Calculated properties

[r2SCAN+rVV10] CsW4S8 in P-6m2: majority-minus-minority spin polarisation of the current = 0.0 %, rms Fermi velocity = 3.43 10⁵ m/s, lowest Drude plasma frequency in any crystal direction = 0.46 eV, resistivity–mean free path product = 52.3 10⁻¹⁶ Ω m², best-axis ρλ product = 35.7 10⁻¹⁶ Ω m², ρλ along the worst axis = 750.8 10⁻¹⁶ Ω m²
[DFT-PBEsol] YAB (YAl3(BO3)4) in R32, temperature: 300: phonon thermal conductivity κ_ph in the best heat-conducting direction at 300 K (Boltzmann transport, PBEsol functional) = 9.85 W/mK, κ_l,avg (300 K, isotopically pure, BTE, PBEsol) = 9.04 W/mK, four-phonon scattering fraction for heat-carrying phonons at 300 K (BTE, PBEsol) = 8 %, phonon mean free path at 50% cumulative lattice thermal conductivity at 300 K (BTE, PBEsol) = 16.0 nm, κ_L along a at 300 K (PBEsol, phonon BTE) = 8.57 W/mK, lattice thermal conductivity along the b axis at 300 K from the Boltzmann transport equation with PBEsol = 8.57 W/mK [experiment: thermal conductivity = 11.591 W/(m K) (single crystal, along c)]
[DFT (r2SCAN)] MoPN in Pmn21: magnetic moment per atom = 0.00 μ_B/atom
[r2SCAN with independent particles and HSE06's gap] rhombohedral strontium mercury sulfide (SrHgS2) in R-3m, no. 166: independent-particle electronic dielectric constant = 4.03, V-number = 16.6, polarization-dependent absorption edge shift = 0.34 eV, photovoltaic efficiency limit for an absorber thickness of 500 nm = 0.2 %, abs. coeff. (589 nm) = 0.00 per μm
[DFT (r2SCAN)] cubic PdAsS in P213, no. 198: V/N = 17.9 Å3/atom [experiment: volume = 17.56 Å³/atom (diffraction)]
[r2SCAN, of the electrons alone, at long wavelengths] NaAlF4 in P21/c: index of refraction = 1.365, birefringence magnitude = 0.011
[DFT (r2SCAN)] orthorhombic iridium sulfide (Ir2S3) in Pbcn, no. 60: V/N = 15.8 Å3/atom
[DFT (r2SCAN)] SiN in Pbca: calculated density = 2.96 g/cm3, formation energy with respect to competing phases = 155 meV per atom, E_coh per atom = 5.70 eV per atom [experiment: SiN (phase not stated): density = 3.17 g/cm³ (silicocyanogen, (Si2N2)x)]
[r2SCAN+rVV10] hexagonal rubidium magnesium bromide (RbMgBr3) in P63/mmc, no. 194: ΔH_f = -1.85 eV per atom
[r2SCAN with spin-orbit coupling, by independent particles and with the shift to HSE06's gap, at 589 nm] dolomite CaMg(CO3)2 in R-3, gap: HSE06, wavelength: 589, thickness: 500: refractive index at 589 nm including spin-orbit coupling (for photon energies below the direct gap) = 1.64, birefringence at 589 nm (if below the direct band gap, with SOC) = 0.177
[r2SCAN+rVV10] monoclinic WSeBr4 in Cm, no. 8: ΔH_f = -0.45 eV per atom
[a learned potential, which relaxed it where DFT didn't] LiNb3AsSe3 in P21/m: volume from machine-learning force field relaxation without DFT refinement = 18.82 Å3/atom, formation energy E_f from a purely MLIP-based relaxation = -0.957 eV per atom, ML-potential energy above competing phases at the potential's own optimised structure = 113 meV per atom
[DFT (r2SCAN)] Dion–Jacobson CsBa2Ta3O10: closest approach in energy of the next band to the lowest conduction band in the vicinity of the CBM = 0.70 eV, smallest separation ΔE_min to the next band for near-edge hole states = 0.00 eV, magnitude of the exchange splitting of the conduction band edge = 0.00 eV, depth of the highest opposite-spin valence state below the valence band maximum = 0.00 eV
[DFT (r2SCAN)] monoclinic cesium potassium bismuth bromide (Cs2KBiBr6) in P21/c, no. 14: electronic dielectric constant = 3.14
[r2SCAN+rVV10, from the optical spectrum] orthorhombic sodium zirconium telluride (NaZr2Te6) in Pmm2, no. 25: ħω_p (Drude) = 4.10 eV
[r2SCAN+rVV10] Sn2TeSe3 in P-3m1: calculated E_gap = 0.40 eV
[DFT (r2SCAN)] KCrSnS4 in P2/m: electron band mass = 0.66 m0
[DFT (r2SCAN)] rhombohedral nickel indium tin sulfide (Ni3InSnS2) in R-3m, no. 166: V/N = 16.2 Å3/atom
[DFT (r2SCAN)] K2TiGeSe4 in I-42m: calculated density = 3.75 g/cm3, formation energy with respect to competing phases = 67 meV per atom, E_coh per atom = 3.66 eV per atom
[DFT (r2SCAN)] Cd3(BO3)As in P63/mmc: ΔH_f = -1.26 eV per atom
[r2SCAN+rVV10] tetragonal sodium calcium indium selenide (NaCaIn2Se4) in I-4m2, no. 119: ΔH_f = -1.18 eV per atom
[r2SCAN+rVV10] monoclinic LaBi2S4Br in C2/m, no. 12: frequency of the lowest Γ-point optical mode = 19 cm^-1, maximum zone-center phonon frequency with LO-TO splitting = 297 cm^-1, mean wavenumber of the polar vibrational modes = 27 cm^-1
[r2SCAN+rVV10] rhombohedral Nb-Pd compound Nb9Pd in R-3m, no. 166: calculated density = 8.94 g/cm3, formation energy with respect to competing phases = 38 meV per atom, E_coh per atom = 6.58 eV per atom, total density of states (TDOS) at E_F = 0.96 per eV per atom
[r2SCAN+U] rhombohedral calcium cobalt manganese oxide (Ca2CoMnO6) in R-3, no. 148: magnetic moment per atom = 0.40 μ_B/atom
[hybrid DFT (HSE06)] hexagonal BN: calculated E_gap = 5.50 eV [experiment: band gap = 5.9 eV (hexagonal, direct)]
[DFT (r2SCAN)] Y3Pt2Ge2Sb in Cmcm: V/N = 21.6 Å3/atom
[DFT (r2SCAN)] hexagonal sodium oxide (Na2O2) in P-62m, no. 189: calculated density = 2.67 g/cm3, formation energy with respect to competing phases = -83 meV per atom, E_coh per atom = 3.16 eV per atom [experiment: density = 2.61 g/cm³]
[r2SCAN+rVV10] monoclinic GeAs in C2/m, no. 12 (remark: without LO-TO splitting): highest-frequency Γ mode without LO–TO splitting = 310 cm^-1 [experiment: highest zone-centre phonon = 308 cm⁻¹ (single crystal, polarized Raman)]
[r2SCAN+rVV10] tetragonal Cs2SnICl5 in I4mm, no. 107: calculated density = 3.85 g/cm3, E_coh per atom = 3.18 eV per atom
[r2SCAN+rVV10] orthorhombic gallium oxide (GaO) in Cmc21, no. 36: calculated E_gap = 2.20 eV
[DFT (r2SCAN)] LiPtCuSi in F-43m: calculated E_gap = 0.00 eV
[DFT-PBEsol] tetragonal lithium copper sulfide (LiCu2S2) in P-4m2, no. 115: 300 K nanowire resistivity for a square cross section 8 nm on a side = 41.1 μΩ cm